Simulation summary

compound & symmetry & case & functional & calculated energy gap [eV] & observed \\
\hline
chalcopyrite ZnSiP₂ & - & (110) surface, thickness t = 13.4 Å & HSE06@PBE & 1.57 & bulk ZnSiP2 (chalcopyrite, I-42d): band gap 2.1 eV \\
CdZn₄S₅ & R3m & - & B3LYP+D4 & 3.08 & CdZn4S5 (alloy, F-43m): band gap 3.25 eV (film, 190 nm, optical absorption) \\
InN & - & (110) thin film, ~8 Å thick & PBE+D3(BJ) & 0.00 & - \\
alpha-quartz GeO₂ & - & (0001) surface, thickness t = 5.7 Å & HSE06 hybrid DFT & 3.52 & bulk GeO2 (hexagonal, quartz type, P3121): band gap 6.6 eV \\
W₃MoSi₈ & Cmmm & - & r2SCAN meta-GGA & 0.00 & - \\
GeSiO4 & C2221 & (110) surface, 15.0 Å film & GGA-PBEsol & 3.97 & - \\
Li₂PdO₂ & Immm & (010) surface, thickness t = 7.6 Å & GGA-PBE & 0.94 & - \\
rock-salt SrO & - & (001) surface, thickness t = 10.4 Å & HSE06 hybrid DFT & 3.37 & bulk SrO (Fm-3m): band gap 6.0 eV \\
MgCdZn₆O₈ & Cm & - & HSE06@PBE & 2.53 & - \\
SiC & P3m1 & - & HSE06 hybrid DFT & 1.39 & SiC (α (hexagonal), P63mc): band gap 3.0 eV \\
ZrGeTe & P4/nmm & (100) surface, thickness t = 3.8 Å & HSE06+D3(BJ) & 0.00 & bulk ZrGeTe (tetragonal ZrSiS-type (PbFCl-type), P4/nmm): band gap 0 eV (metallic, no gap) \\
GeSc₂SeTe₃ & Imm2 & (010) surface, thickness t = 8.7 Å & HSE06 hybrid DFT & 0.92 & - \\